Task: estimate the GFN1-xTB (tight binding) result for zinc-blende BP [F-43m].
Answer: bulk modulus 163 GPa
As measured, it has a bulk modulus of 173 GPa.

Task: estimate the GGA-PBEsol result for Sn3AuLa2Si3 [Amm2, #38] (P = 1 GPa).
Answer: volume 23 Å³/atom

Q: What does MACE-MPA-0 (machine-learned potential) give for PdFeMn [I4mm, #107] (remark: doubtful: it relaxed to a cell whose proportions differ from the given one's by over 8%)?
A: The bulk modulus is 111 GPa.

Task: estimate the PBE+D4 result for Al3Ga3N5P [Cm, #8].
Answer: density of states within about 0.4 eV of the Fermi level 0.018 states/eV per atom

Q: What does r²SCAN give for TiHf [Cm, #8]?
A: The density of states within about 0.2 eV of the Fermi level is 0.878 states/eV per atom.

Q: What does PET-MAD-S 1.6+D3(BJ) (machine-learned potential) give for BiSbSe2Te [R3m, #160]?
A: The elastic constant C44 is 20.50 GPa and the Poisson's ratio (Hill average) is 0.276.

Q: What does RPBE give for TiRuBi [P-62m] (at 2 GPa)?
A: The volume is 19 Å³/atom.

Q: What does DFT-LDA give for hexagonal BN?
A: The volume is 9 Å³/atom.
When BN (P63/mmc) is measured, the volume is 9.04 Å³/atom (diffraction).

Task: estimate the GGA-PBE result for PdTeSe [P3m1, #156].
Answer: density of states within about 0.2 eV of the Fermi level 0.455 states/eV per atom

Q: What does r2SCAN+SOC give for InK2BO4 [F-43m, #216] (remark: doubtful)?
A: The hole mass (harmonic mean over directions) is 2.503 m_e.

Q: What does GGA-PBE give for Fe3Mn [P4/mmm, #123] ((110) plane strained biaxially by -1%)?
A: The magnetic moment is 1.9 μB/atom.

Task: estimate the GGA-PBEsol result for rock-salt SnSe (+2% equibiaxial strain in (001), other strain components zero).
Answer: mean distance to the nearest neighbour 2.971 Å, shortest distance from Sn to its first shell of neighbours 2.971 Å and longest distance from Sn to its first shell of neighbours 3.030 Å

Task: estimate the GGA-PBEsol result for D022 Al3Ti.
Answer: elastic Debye temperature 680.1 K
Measurements on it find a Debye temperature of 681 K (single crystal, 295 K, from elastic constants, ultrasonic velocities).

Task: estimate the r²SCAN result for Ga6AsSb5 [Cm] (+1% biaxial strain in the (001) plane).
Answer: longest distance from Ga to its first shell of neighbours 2.688 Å and strain normal to the (001) plane -0.481 %

Q: What does PBE+D4 give for Hg4MgSe3Te2 [R3m, #160] (remark: doubtful: it includes the strain energy of another functional's geometry)?
A: The formation energy is -0.3 eV/atom.

Q: What does GGA-PBEsol give for SiO2 [P1, #1] ((001) plane strained biaxially by -1%)?
A: The longest distance from O to its first shell of neighbours is 1.644 Å and the strain normal to the (001) plane is 0.959 %.

Q: What does PBE+U give for PbFeCrO5 [C2/m, #12]?
A: The formation energy is -1.6 eV/atom.

Task: estimate the GGA-PBE result for WSO6 [I4/mmm, #139] (P = 7.5 GPa).
Answer: electron effective mass 0.45 m_e

Task: estimate the PBEsol+D3(BJ) result for WZ InP.
Answer: lowest optical phonon at the zone centre (negative if imaginary) 47.25 cm⁻¹

Q: What does HSE06@PBE give for SrCaSTe [R3m] (-1% uniaxial strain along [0001])?
A: The calculated band gap is 2.5 eV.

Q: What does GGA-PBE give for Pb3Cd5Te8 [Cm, #8] (constrained to the Cd5Hg3Te8 lattice)?
A: The mean distance to the nearest neighbour is 2.876 Å and the mean distance from the Pb site to its 4 nearest neighbours is 3.155 Å.

Q: What does vdW-DF-cx give for HfO2 [P42/mnm, #136] (constrained to the VO2 lattice)?
A: The calculated smallest direct gap is 3.969 eV.
Experimentally, unstrained HfO2 (monoclinic, P21/c) has a smallest direct gap of 5.61 eV (powder, 300 K, diffuse reflectance).

Task: estimate the GGA-PBE result for HfTiPb2O6 [P4/mmm, #123] (P = 4 GPa) (remark: doubtful).
Answer: electron effective mass 0.73 m_e

Task: estimate the MACE-MPA-0 (machine-learned potential) result for AlScIn2O6 [P4/mmm, #123].
Answer: volume 12 Å³/atom